Computed values

r2SCAN gives Ru₄IrCo intermetallic in P3m1, trigonal a N(E) within ~0.2 eV of EF of 0.854 states/eV per atom, a spin polarization around the Fermi energy of 0.87 % and a maximum spin magnetic moment on a single atom of 1.831 μ_B.
SOGGA gives the sodium iron oxide Na₆Fe₂O₅ in Cm, monoclinic a net magnetic moment μ of 0.00 Bohr magnetons per atom.
PBEsol gives Co8Ge in I4/mmm a ΔHf of -0.04 eV per atom.
DD-RSH-CAM predicts that Cu2 Rb2 S1 Te1 in Amm2, orthorhombic (+3% axial strain along [010] at fixed cross-section) has a calculated band-gap energy of 3.48 eV.
HISS predicts that Al2 Ge1 Mn1 O6 in R3, rhombohedral (at the lattice parameters of MnAl₂SnO₆) has a net magnetic moment μ of 0.50 Bohr magnetons per atom.
PET-OMat-S (machine-learned potential) predicts that davemaoite (calcium metasilicate) in Pm3̄m, cubic (-1.5% [001] uniaxial strain) has an average volume per atom of 9.3 Å^3/atom. When unstrained CaSiO3 (P-1) is measured, the volume is 12.18 Å³/atom (diffraction).
MACE-MPA-0 (machine-learned potential) predicts that Nb₃RuMo₄ intermetallic in P4/mmm, tetragonal (remark: without LO-TO splitting) has a top zone-centre optical mode of 247 1/cm.
r2SCAN gives ZrMnIr in Imma (+1.5% biaxial strain in the (001) plane, other dimensions held) a N(E) within ~0.2 eV of EF of 0.848 states/eV per atom and a maximum spin magnetic moment on a single atom of 3.148 μ_B.
PBEsol predicts that CrVO4-type PVO₄ in Cmcm, orthorhombic (up-up-down-down magnetic structure) has a maximum spin magnetic moment on a single atom of 1.830 μ_B and a total energy difference ΔE relative to the FM-initialised state of -7.851 meV per V atom. Experiment gives PVO4 (Cmcm) an ordered moment of 0.8 μB (for V, 2 K, neutron powder diffraction).
PBEsol predicts that Ni5Al in Pmmn has a N(E) within ~0.4 eV of EF of 1.347 states/eV per atom, a spin polarization around the Fermi energy of -23.13 %, a VRH shear modulus G of 93.36 GPa, an aggregate Young's modulus Y (VRH) of 244.3 GPa, a maximum spin magnetic moment on a single atom of 0.264 μ_B and a Poisson's ratio (Voigt–Reuss–Hill average) of 0.309.
SCAN predicts that the manganese cobalt indium nitride Mn₂CoInN in P4/mmm, tetragonal (remark: doubtful) has an average volume per atom of 12.6 Å^3/atom.
PET-OMat-S+D3(BJ) (machine-learned potential) gives ZnAl2S4 in P-3m1 an average volume per atom of 19.9 Å^3/atom. When ZnAl2S4 (Fd-3m) is measured, the volume is 17.88 Å³/atom (diffraction).